Computed values

Ca₆GeO₈ (space group Fm3̄m) by DFT-HSE06 => total magnetic moment per atom 0.00 μ_B/atom
Hg₆Cs₂S₇ (space group P4₂nm) by r2SCAN+rVV10 => shear modulus μ 14 GPa, Young's modulus (Y) 37 GPa
ScAuS₂ (space group R3̄m) by a search for surface states (r2SCAN) => calculated band gap narrowing due to unoccupied surface states 0.00 eV, calculated intrusion of filled surface bands into the bulk gap 0.00 eV, calculated part of the energy gap Eg taken up by surface states 0.00 eV
Sc2ZnN (space group P63/mmc), (10-10) surface by DFT-r2SCAN => surface energy per unit area 1.04 J m⁻²
SnB2O3F2 (space group P31m) by DFT-HSE06 => calculated E_gap 5.75 eV [experiment: band gap 5.1 eV (powder, UV-vis reflectance)]
ZrHf₂N₄ (space group Pnma) by r2SCAN+rVV10 => ΔHf -1.93 eV per atom
MgCu₂O₄ (space group I4₁/a) by DFT-r2SCAN => calculated smallest direct gap 1.00 eV
Sn₁₁MgBa₄O₁₆ (space group Pm) by r2SCANh => mean atomic volume 19.5 Å³/atom
Cd₂PtSr (space group Cmcm) by r2SCAN+rVV10 => K0 60 GPa
AlW₂(011̄1) surface (space group P3̄m1) by DFT-r2SCAN => vacuum work function 4.70 eV
GaCa₄Li(111) surface (space group F4̄3m) by DFT-r2SCAN (remark: on the Ca side of (111), N next to Ca, H to Ca and Ga) => energy barrier for NH₃ dissociation from the molecularly adsorbed state (r²SCAN) 0.82 eV, NH₃ dissociation barrier starting from the gas-phase molecule at the r2SCAN level 0.04 eV, r²SCAN co-adsorption energy of adjacent NH₃ fragments -2.13 eV, r2SCAN TS energy for NH₃ dissociation relative to the gas-phase molecule and clean surface 0.04 eV
CuCd4Se5 (space group I-4m2), face: (1 1 10) by r2SCAN+rVV10 => average surface energy of the equilibrium crystal shape 0.47 J m⁻², Wulff area fraction of the main facet family 62 %, equilibrium crystal shape (ECS) flatness 1, degree of elongation of the equilibrium particle shape 1.02, equilibrium morphology sphericity 0.91, formation energy of a 5-nanometer particle -0.472 eV per atom